Computed values

## Pt4CoNi [P4/nmm, tetragonal]
PET-OMat-S (machine-learned potential) results
volume: 14.1 Å³ per atom

## BaSrHgSn [P4/mmm], 2 + 2 superlattice
PET-MAD-S 1.6 (machine-learned potential) results
volume: 34.4 Å³ per atom

## HfFeZn2Ag2 [Imm2, orthorhombic], 1 + 1 superlattice
r2SCAN results
volume: 16.1 Å³ per atom

## Fe2CoGa [F-43m, cubic]
MS-PBEl results
volume: 11.6 Å³ per atom
measured: Fe2CoGa (Fm-3m): volume 11.99 Å³/atom (diffraction)

## Cs2NiRhS4 [P2/c, monoclinic], 2 + 2 superlattice
r2SCAN results
volume: 22.3 Å³ per atom

## Pt2Al [I4/mmm]
vdW-DF-cx results
volume: 14.5 Å³ per atom

## MnNbCo4 [F-43m, cubic], 1 + 1 superlattice
r2SCAN results
volume: 12.4 Å³ per atom

## montroydite (mercury oxide)
rev-vdW-DF2 results
volume: 16.7 Å³ per atom
measured: volume 16.07 Å³/atom (diffraction)

## CoIrAl2 [P4/mmm, tetragonal], 1 + 1 superlattice
AM05 results
volume: 12.3 Å³ per atom

## Hg2SnGeAs2P2 [C2, monoclinic], 1 + 1 superlattice
r2SCAN results
volume: 25.4 Å³ per atom

## Mg3ZnSe4 [P-43m]
PBEsol results
volume: 25.2 Å³ per atom

## HfZrCu2Ga2 [P-3m1], 1 + 1 superlattice
HSE06 results
volume: 16.5 Å³ per atom